DFT results

compound  space group  system  functional  remark  result  measured
CuAu-type copper indium selenide  -  under biaxial strain of +2% in the (001) plane, other dimensions fixed  DFT-PBEsol  without LO-TO splitting  top zone-centre optical mode 194 1/cm  unstrained CuInSe2 (I-42d): highest zone-centre phonon 212 cm⁻¹ (unpolarised far-infrared reflectivity)
PtNiGe2  P21/m  -  MS2  -  mean density of states in a window of roughly ±0.2 eV centred on EF 0.340 states/eV per atom  -
Ta3VO10  Pm  under biaxial strain of +1.6% in the (001) plane, other dimensions fixed  DFT-PBEsol  -  directionally averaged hole effective mass (harmonic mean) 2.327 m₀  -
ZrTiVN3  P3m1  -3% biaxial strain in the (11-20) plane, other dimensions held  DFT-PBEsol  -  calculated band gap 0.0 eV  -
GaAlP2  P3m1  uniaxial strain ε = +3% along [0001]  DFT (LDA)  -  strain energy 9.235 meV per atom; axial stress under uniaxial loading (tensile positive) 5.010 GPa  -
TiO2 (titanium(IV) oxide)  P42/mnm  cell parameters taken from SnO2  PET-MAD-S 1.6 (machine-learned potential)  -  Hill-averaged shear modulus GH 87.52 GPa; E_Hill 209.3 GPa; c11 170.4 GPa; c12 41.78 GPa; c13 100.3 GPa; c33 282.5 GPa  unstrained TiO2 (phase not stated): Young's modulus 280 GPa (typical, dense ceramic); unstrained TiO2 (rutile, P42/mnm): shear modulus 112.4 GPa (298 K, isotropic average)
Mg2Zn3O5  R3m  ε_biax = +1.6% in the (0001) plane  PET-OMat-S (machine-learned potential)  -  average volume per atom 13 Å³/atom  -
Y2InGaO6  P-6m2  uniaxial strain ε = +2% along [11-20]  DFT-PBEsol  -  cell parameter along the c axis 11.71 Å; density 5.749 g/cm³; ⟨dNN⟩ 2.055 Å; shortest In–X distance (X in the first shell) 2.085 Å; distance from indium to the furthest atom in its first coordination sphere 2.115 Å; average transverse strain -0.698 %  -